Q: What does HSE06 give for KNb3Cl8 (space group P3m1)?
A: The calculated bandgap is 1.69 eV.

Q: What does r2SCAN+rVV10 give for the (121) surface of Rb2MgO2 (space group Ibam)?
A: The E_surf is 0.57 J/m2.

Q: What does r2SCAN+rVV10 give for olivine Mg2GeO4?
A: The average volume per atom is 10.8 Å3/atom.
When Mg2GeO4 (Fd-3m) is measured, the volume is 10.01 Å³/atom (diffraction).

Q: What does r2SCAN+rVV10 give for K2 Pd1 S4 Sn1(1 1 0) surface (space group I4/mcm) (remark: may be polar)?
A: The E_surf is 0.98 J/m2.

Q: What does r2SCAN give for Ag1 Al6 Li1 (space group Fm-3m)?
A: The average volume per atom is 16.2 Å3/atom.

Q: What does HSE06 give for Al1 Ba1 O6 Sr1 Ta1 (space group F-43m)?
A: The HSE06 bulk modulus is 182 GPa, the HSE06 shear modulus G is 111 GPa and the E (HSE06) is 277 GPa.

Task: estimate the HSE06 result for Ca2 Mg1 Mo1 O6 (space group P21/c).
Answer: calculated minimum direct band gap 4.01 eV

Task: estimate the a learned potential, on slabs that it relaxed and DFT didn't result for Cl6 In1 V2 (space group P2/m) (face: (0 0 1)).
Answer: area-weighted surface energy of the Wulff shape (MLIP-relaxed slabs, no DFT relaxation) 0.23 J/m2, relative area of the predominant {hkl} family on the equilibrium crystal shape (ECS), from MLIP-optimized slabs without DFT reoptimization 42 %, flatness of the Wulff polyhedron based on surface slabs relaxed only with a machine-learned force field 2.84, Wulff shape elongation (MLIP-relaxed slabs, no DFT relaxation) 1.01, Wulff shape sphericity (MLIP-relaxed slabs, no DFT relaxation) 0.78 and relative area of the {001} form in the equilibrium morphology (slabs optimised with a machine-learning force field, not by DFT) 42 %

Task: estimate the r2SCAN result for Ca1 Gd2 S6 Th1 (space group Pmn21).
Answer: calculated bandgap 0.91 eV

Q: What does r2SCAN give for clinoenstatite-type MgGeO3(1 1 0) surface?
A: The E_surf is 1.02 J/m2.

Q: What does r2SCAN+rVV10 give for Ca2 S4 Sn1 (space group Pbam)?
A: The enthalpy of formation is -1.63 eV/atom.

Task: estimate the r2SCAN result for Ge1 Mn1 Y1 (space group P4/nmm).
Answer: largest atomic magnetic moment 3.78 Bohr magnetons, saturation magnetic polarisation Js 0.00 T, absolute DOS spin polarization at EF 0.00 % and energy of the lowest non-ferromagnetic order relative to the ferromagnetic state -115 meV per magnetic atom

Task: estimate the r2SCAN result for Al2 Au2 Fe3 (space group I4/mmm).
Answer: average volume per atom 13.9 Å3/atom

Task: estimate the r2SCAN result for Mo3 Tc1 V4 (space group I4/mmm).
Answer: modulus of elasticity in shear 89 GPa and E 238 GPa

Q: What does HSE06 give for SrPd3Ti4O12 (space group Im-3)?
A: The enthalpy of formation is -2.33 eV/atom.

Task: estimate the r2SCAN result for the (0001) surface of Mg2GaB (space group P-3m1).
Answer: E_surf 0.65 J/m2

Q: What does r2SCAN+rVV10 give for Pb13Bi10Te15 (space group C2/m)?
A: The average volume per atom is 34.2 Å3/atom.

Q: What does r2SCAN, harmonic give for Al1 O21 Si6 Y5 (space group C2)?
A: The minimum optical phonon frequency at q = 0 (r2SCAN, imaginary given as negative) is 65 cm⁻¹, the ω_max(Γ) (r2SCAN, no LO-TO splitting) is 1088 cm⁻¹, the softest cell-doubling zone-boundary phonon in r2SCAN (imaginary frequencies given as negative) is 50 cm⁻¹, the frequency of the most unstable phonon mode from r2SCAN (negative, or 0 if all modes are stable) is 0 cm⁻¹, the maximum phonon frequency (r2SCAN) is 1124 cm⁻¹ and the r²SCAN mean phonon frequency is 463 cm⁻¹.

Task: estimate the PBEsol result for Si26 Tl3 (space group P-3m1).
Answer: calculated bandgap 0.00 eV

Task: estimate the BEEF-vdW, on RPBE's structures result for the (10-2) surface of Pd2ZnSi (space group P21) (slab: large).
Answer: ΔE_ads of H* (DFT, BEEF-vdW) 0.08 eV, E_ads of CO (BEEF-vdW) -0.80 eV and hydrogen adsorption energy minus CO adsorption energy calculated with the BEEF-vdW functional 0.88 eV

Task: estimate the r2SCAN+rVV10 result for Hf2 O3 Te1 (space group Pcca).
Answer: average volume per atom 15.2 Å3/atom

Q: What does the study of doping limits (r2SCAN, against HSE06's band edges) give for MgMoN2 (space group P63/mmc)?
A: The n-type Fermi-level limit below EC is -0.33 eV, the p-type doping limit relative to the valence band maximum is -1.79 eV and the lower of the n-type and p-type doping limits is -1.79 eV.

Task: estimate the RPBE result for Mg3 Ni1 Sb1 Te2(10-17) surface (space group R3m).
Answer: RPBE adsorption energy of H -0.25 eV

Task: estimate the r2SCAN result for a neutral missing calcium atom (V_Ca) in As3 Au3 Ca1 K2 (space group P63/mmc).
Answer: total magnetic moment difference (cell with one vacancy minus perfect cell) -1.83 Bohr magnetons